Calculated properties

HSE06 run on lanthanum(III) phosphate (I-42m) finished: calculated energy band gap = 6.8 eV; vs lab value: LaPO4 (P21/c): optical gap 8.0 eV (host exciton creation energy near 10 K)
HSE06 run on V2AlK3O8 (P-3m1) finished: calculated energy band gap = 4.9 eV
HSE06 run on CdAg2GeS4 (Pmn21) finished: calculated energy band gap = 1.8 eV; vs lab value: CdAg2GeS4 (orthorhombic): band gap 2.32 eV
HSE06 run on MnKHO (Cmce) finished: calculated energy band gap = 3.1 eV
rev-vdW-DF2 run on Sn2MgF6 (R3) finished: calculated energy band gap = 3.9 eV
r²SCAN run on Li6SmRh (P4mm) (remark: 4f levels left out) finished: calculated energy band gap = 0.0 eV
G0W0 with spin-orbit coupling run on Mg3OsH6 (Amm2) finished: calculated energy band gap = 2.5 eV
r2SCANh run on Mg4K3Se4Br3 (Pmc21) finished: calculated energy band gap = 4.0 eV